Q: What does GGA-PBE give for Cs3Cl2Br [Immm] (remark: without LO-TO splitting)?
A: The highest optical phonon frequency at Γ is 107 cm^-1.

Q: What does GGA-PBE give for L12 PtNi3 [Pm-3m] (at 2 gigapascals) (remark: without LO-TO splitting)?
A: The highest optical phonon frequency at Γ is 253 cm^-1.

Q: What does GGA-PBEsol give for AuAg2Cd [Fm-3m] (remark: without LO-TO splitting)?
A: The highest optical phonon frequency at Γ is 150 cm^-1.

Q: What does MACE-MPA-0 (machine-learned potential) give for B2 MgLa (remark: without LO-TO splitting)?
A: The highest optical phonon frequency at Γ is 199 cm^-1.

Task: estimate the rVV10 result for alpha-PbO [P4/nmm] (remark: without LO-TO splitting).
Answer: highest optical phonon frequency at Γ 387 cm^-1

Task: estimate the optB88-vdW result for Ge2SSe [Pmn21] (remark: without LO-TO splitting).
Answer: highest optical phonon frequency at Γ 287 cm^-1

Task: estimate the PET-OMat-S (machine-learned potential) result for TiAgGa2 [Fm-3m] (remark: without LO-TO splitting).
Answer: highest optical phonon frequency at Γ 183 cm^-1

Task: estimate the GGA-PBEsol result for Sr2MgB2O6 [C2/m] (remark: without LO-TO splitting).
Answer: highest optical phonon frequency at Γ 1261 cm^-1

Q: What does GGA-PBEsol give for famatinite Ga3AlAs4 (under uniaxial strain of +2% in the [100] direction) (remark: without LO-TO splitting)?
A: The highest optical phonon frequency at Γ is 350 cm^-1.

Task: estimate the PET-OMat-S+D3(BJ) (machine-learned potential) result for GaAl4PAs4 [R3m] (remark: without LO-TO splitting).
Answer: highest optical phonon frequency at Γ 441 cm^-1

Q: What does GGA-PBEsol give for AlN [F-43m] ((001) in-plane biaxial strain of +0.8%) (remark: without LO-TO splitting)?
A: The highest optical phonon frequency at Γ is 648 cm^-1.
As measured, AlN (F-43m) has a highest zone-centre phonon of 646 cm⁻¹ (film, infrared spectroscopic ellipsometry).

Task: estimate the MACE-MPA-0+D3(BJ) (machine-learned potential) result for Hf3PtS3Se5 [P3m1] (remark: without LO-TO splitting).
Answer: highest optical phonon frequency at Γ 310 cm^-1

Q: What does MACE-MPA-0 (machine-learned potential) give for NaLiTa2O6 [R3] (remark: without LO-TO splitting)?
A: The highest optical phonon frequency at Γ is 792 cm^-1.

Q: What does PET-OMAD-S+D3(BJ) (machine-learned potential) give for NbP [I41md] (remark: without LO-TO splitting)?
A: The highest optical phonon frequency at Γ is 402 cm^-1.
Experiment gives it a highest zone-centre phonon of 391 cm⁻¹ (single crystal, Raman at room temperature).

Task: estimate the GGA-PBE result for Sc2AlN3 [I4/mmm] (+1% uniaxial strain along [110]) (remark: without LO-TO splitting).
Answer: highest optical phonon frequency at Γ 702 cm^-1

Q: What does PET-OMat-S (machine-learned potential) give for galena (PbS) (under uniaxial strain of -1.2% in the [001] direction) (remark: without LO-TO splitting)?
A: The highest optical phonon frequency at Γ is 68 cm^-1.
In the lab, unstrained PbS (Fm-3m) shows a highest zone-centre phonon of 65 cm⁻¹ (at 300 K).

Q: What does GGA-PBEsol give for cubic PbHfO3 [Pm-3m] (remark: without LO-TO splitting)?
A: The highest optical phonon frequency at Γ is 580 cm^-1.

Q: What does PET-OMat-S (machine-learned potential) give for Mg5S2Se3 [I-4m2] (remark: without LO-TO splitting)?
A: The highest optical phonon frequency at Γ is 371 cm^-1.

Q: What does GGA-PBEsol give for rock salt ZrN ((001) in-plane biaxial strain of -1.2%) (remark: without LO-TO splitting)?
A: The highest optical phonon frequency at Γ is 535 cm^-1.

Task: estimate the GGA-PBEsol result for InGaN2 [Pmc21] (-1.5% uniaxial strain along [010]) (remark: without LO-TO splitting).
Answer: highest optical phonon frequency at Γ 651 cm^-1

Task: estimate the rev-vdW-DF2 result for WSeTe [P-3m1] (remark: without LO-TO splitting).
Answer: highest optical phonon frequency at Γ 275 cm^-1

Q: What does r²SCAN give for Hf3ZrO8 [P-42m] (under uniaxial strain of -1% in the [001] direction) (remark: without LO-TO splitting)?
A: The highest optical phonon frequency at Γ is 728 cm^-1.

Q: What does r²SCAN give for PbSiGe2 [P-4m2] (remark: without LO-TO splitting)?
A: The highest optical phonon frequency at Γ is 360 cm^-1.

Q: What does SevenNet-l3i5 (machine-learned potential) give for Cu2PdSn [Fm-3m] (remark: without LO-TO splitting)?
A: The highest optical phonon frequency at Γ is 161 cm^-1.